According to HSE, Cs4BiCl [P4/mmm] has a calculated minimum direct energy gap of 0.82 eV. At the HISS level, cubic At2Hg3Te2 [No. 199] shows a HISS-predicted energy gap of 2.31 eV and a calculated difference between the lowest direct and fundamental band gaps (E_dir − Eg) in HISS of 0.07 eV. At the r²SCAN level, tetragonal rubidium thorium bromide (Rb2ThBr6) [No. 87] shows a cell volume per atom of 39 Å^3/atom. At the r2SCAN+rVV10 level, triclinic sodium molybdenum oxide (NaMoO2) [No. 2] shows a calculated minimum direct energy gap of 1.40 eV. According to r²SCAN, KMn2RhO6 [P63/mcm] has a D_calc of 4.14 g/cm^3, an energy relative to competing phases of -40 meV per atom and an energy of cohesion of 4.79 eV atom⁻¹. According to r2SCAN+U, TlMnF4 [C2/c] has a cell volume per atom of 15 Å^3/atom. According to r²SCAN, wurtz-kesterite Ag2FeS4Si has a net magnetic moment μ of 0.0 μB/atom. At the r²SCAN level, orthorhombic barium titanium oxide (Ba2TiO4) [No. 63] shows a cell volume per atom of 15 Å^3/atom. In the lab, Ba2TiO4 (P21/c) shows a volume of 17.65 Å³/atom (diffraction). According to GGA-PBE, W2IrB2 [Immm] has a D_calc of 16.83 g/cm^3, an energy relative to competing phases of 51 meV per atom, an energy of cohesion of 7.64 eV atom⁻¹ and an electronic DOS g(EF) of 0.40 per eV per atom. According to r2SCAN+U+rVV10, orthorhombic potassium chromium chloride (K3CrCl5) [No. 63] has a net magnetic moment μ of 0.0 μB/atom. At the r²SCAN level, NaNH2 [I-4] shows a modulus of rigidity (G) of 6.7 GPa and a Young modulus of 17 GPa. At the HSE level, hexagonal potassium arsenide (K7As3) [No. 187] shows a ΔEf of -0.3 eV atom⁻¹. At the r²SCAN level, tetragonal lithium gallium aluminum telluride (Li2GaAlTe4) [No. 82] shows a ΔEf of -0.8 eV atom⁻¹. At the r2SCAN+rVV10 fit to orders level, rhombohedral thallium cobalt bromide (TlCoBr3) [No. 167] shows a spin-wave bandwidth (total-energy mapping method) of 83 meV, a paramagnetic Curie temperature θp by total-energy mapping of magnetic orders of -607 K and a magnon velocity from energy mapping of 37.6 km s⁻¹. At the HSE level, Tl2CdBr4 [P21] shows a calculated band gap of 3.8 eV. At the r2SCAN+U level, rhombohedral sodium lanthanum manganese oxide (NaLaMn2O6) [No. 155] shows a D_calc of 5.77 g/cm^3. At the GGA-PBE level, cubic GeS [No. 225] shows a ΔEf of -0.2 eV atom⁻¹. Measurements on GeS (orthorhombic, Pnma) find a formation enthalpy of -69 kJ/mol. According to r²SCAN, trigonal sodium barium sulfide (Na2BaS2) [No. 164] has a net magnetic moment μ of 0.0 μB/atom. At the r2SCAN+rVV10 level, monoclinic CCs3O8V [No. 8] shows a net magnetic moment μ of 0.0 μB/atom. According to RPBE against the same mixture, orthorhombic intermetallic HfZr5Ir3 [No. 69] (compare: mixture) has a ΔE_RPBE vs. competing-phase mixture of 28 meV per atom. According to GGA-PBE, monoclinic thulium niobium oxide (Tm4Nb2O11) [No. 8] (remark: 4f moments left out) has a net magnetic moment μ of 0.0 μB/atom. According to r²SCAN, monoclinic Be8Si4Te3Zr9 [No. 8] has a cell volume per atom of 17 Å^3/atom. According to GGA-PBE, NaCl-type STm (remark: 4f moments left out) has a net magnetic moment μ of 0.0 μB/atom. According to r2SCAN+rVV10, TaMoCl7 [P42/mmc] has a site magnetic moment (max.) of 1.83 Bohr magnetons, a saturation magnetisation μ_0M_s of 0.00 T and an energy of the lowest non-ferromagnetic order relative to the ferromagnetic state of -100 meV per magnetic atom.